Calculated properties

tetragonal Al2PSb (P-4m2), +0.75% uniaxial deformation along [001]; DFT-PBEsol; mean strain normal to the load axis -0.246 %
trigonal CMo2N2Nb (P3m1); DFT-PBEsol (remark: without LO-TO splitting); highest-frequency Γ mode without LO–TO splitting 697 1/cm
stishovite (O2Si) (P42/mnm); DFT-PBEsol; G_VRH 213.6 GPa; VRH Young's modulus 516.2 GPa; elastic constant C11 426.8 GPa; elastic constant C12 200.2 GPa; elastic constant C13 184.4 GPa [expt.: shear modulus 220 GPa (stishovite (rutile structure), 298 K, isotropic average), Young's modulus 536.2 GPa (stishovite), C11 466 GPa (stishovite, Brillouin scattering), C12 211 GPa (stishovite (rutile structure), 298 K), C13 203 GPa (stishovite (rutile structure), 298 K)]
trigonal C3Si2Ti (P3m1), biaxially strained by +0.75% in the (0001) plane; DFT (LDA); E_strained − E_unstrained 1.849 meV atom⁻¹; mean biaxial stress (tension positive) 3.574 GPa
tetragonal Al2As3B (I-4m2), biaxially strained by -1.5% in the (110) plane; PBEsol+D3(BJ); atomic volume 19.1 Å³ per atom
tetragonal InTi2 (I4/mmm), in the unit cell of Ti2Cd; DFT-PBEsol; density of electronic states g(E) within roughly 0.2 eV on either side of the Fermi level 1.109 states/eV per atom; avg. Fermi velocity v_F 2.850 10⁵ m/s; direction-averaged Drude plasma frequency 4.447 eV; unscreened plasma energy in the basal plane 4.739 eV; intraband plasma frequency ω_p (E ∥ c) 3.794 eV; direction-averaged resistivity scaling figure of merit (ρ_0λ) 8.885 10⁻¹⁶ Ω m²
cubic BrI3Na4 (Pm-3m); PET-OMAD-S (machine-learned potential); E_form -1.43 eV per atom
ScB3N4 (P-43m); DFT-PBE; electron band mass 0.51 m0
cubic Cu2InTi (Fm-3m), in the unit cell of TiCu2Al; DFT-PBEsol; bulk modulus B 213 GPa
β-cristobalite-type GeO2 (I-42d); RPBE; E_form -1.40 eV per atom [expt.: GeO2 (phase not stated): formation enthalpy -580 kJ/mol (298 K)]
trigonal CaMg2Sb2 (P-3m1), P = 1 GPa; DFT-PBEsol; atomic volume 27.2 Å³ per atom [expt.: CaMg2Sb2 (P-3m1) at ambient pressure: volume 28.51 Å³/atom (diffraction)]
hexagonal AsAuBa (P-6m2); DFT-PBEsol; lowest ω_opt(Γ) (< 0 if imaginary) 66.06 1/cm
c-AsB, P = 4 GPa; PET-OMat-S (machine-learned potential); atomic volume 13.6 Å³ per atom [expt.: AsB (F-43m) at ambient pressure: volume 13.63 Å³/atom (diffraction)]
hexagonal La2O2S (P-3m1), biaxially strained by +3% in the (0001) plane; PET-OMAD-S+D3(BJ) (machine-learned potential); atomic volume 19.7 Å³ per atom [expt.: unstrained La2O2S (P-3m1): volume 19.70 Å³/atom (diffraction)]
tetragonal AlAs3Ga2 (I-4m2); PET-OMAD-S (machine-learned potential); atomic volume 22.8 Å³ per atom
InP; DFT-HSE06; computed energy band gap 1.46 eV [expt.: band gap 1.35 eV (cubic (-43m))]
Ti3Ni2 (P-3m1); DFT-PBEsol; density 5.837 g/cm^3; nearest-neighbor distance averaged over all atoms 2.496 Å; a-axis lattice constant 4.085 Å; lattice parameter c 5.139 Å; mean first-shell distance at the Ti site 2.690 Å
zinc-blende BeS (F-43m), +0.8% uniaxial deformation along [111]; DFT-r2SCAN; computed energy band gap 3.59 eV [expt.: unstrained BeS (F-43m): band gap 5.5 eV]
anatase O2Ti; DFT (LDA) (remark: without LO-TO splitting); highest-frequency Γ mode without LO–TO splitting 643 1/cm [expt.: highest zone-centre phonon 639 cm⁻¹ (anatase, powder, Raman)]
rhombohedral Mg2O6SnTi (R3); rigid-ion Morse (force field); aggregate shear-wave velocity V_S 3.962 km s⁻¹; Debye temperature from elastic wave velocities 592.2 K
zinc-blende OZn, (111) biaxial strain, ε_∥ = +3%, ε_⊥ = 0; HSE06@PBE; computed energy band gap 2.27 eV [expt.: unstrained OZn (zinc blende, F-43m): band gap 3.27 eV]
NaCl-type SbSc, biaxially strained by -1% in the (110) plane; DFT-PBEsol; density of electronic states g(E) within roughly 0.2 eV on either side of the Fermi level 0.184 states/eV per atom; avg. Fermi velocity v_F 6.979 10⁵ m/s; direction-averaged Drude plasma frequency 3.075 eV; direction-averaged resistivity scaling figure of merit (ρ_0λ) 36.77 10⁻¹⁶ Ω m²; E_strained − E_unstrained 2.020 meV atom⁻¹; mean biaxial stress (tension positive) -1.365 GPa
2H-CuInO2; PET-OMAD-S (machine-learned potential) (remark: without LO-TO splitting); highest-frequency Γ mode without LO–TO splitting 705 1/cm [expt.: CuInO2 (3-layer polytype, R-3m): highest zone-centre phonon 678 cm⁻¹ (powder, Raman)]
orthorhombic LaRu2Si2 (Fmmm); LAK; density of electronic states g(E) within roughly 0.4 eV on either side of the Fermi level 0.449 states/eV per atom